First-principles data

| Compound | Symmetry | System | expt. | Theory | Atomic volume [Å³ per atom] |
|---|---|---|---|---|---|
| ordered Al0.5Ga0.5Sb | P3m1, no. 156 | - | - | PET-OMAD-S (machine-learned potential) | 28.8 |
| sodium platinum boride (NaPt3B) | P6/mmm, no. 191 | - | volume = 14.67 Å³/atom (diffraction) | PW91 | 15.2 |
| O2 Si1 | C2, no. 5 | at p = 2.5 GPa | O2 Si1 (P3221) at ambient pressure: volume = 13.03 Å³/atom (diffraction) | PBE | 16.6 |
| chalcopyrite LiInTe2 | - | - | - | PBE+D3(BJ) | 32.0 |
| indium gallium aluminum antimonide (In2GaAlSb4) | Pmm2, no. 25 | - | - | r2SCAN+D3(BJ) | 31.6 |
| cubic Laves phase ZrV2 | - | - | volume = 17.01 Å³/atom (diffraction) | optB88-vdW | 16.6 |
| barium strontium hafnium oxide (BaSrHf2O6) | P4/mmm, no. 123 | at p = 12 GPa | - | PET-MAD-S 1.6 (machine-learned potential) | 13.4 |
| C2 Nb1 Si1 | R3m, no. 160 | - | - | MACE-MPA-0 (machine-learned potential) | 12.7 |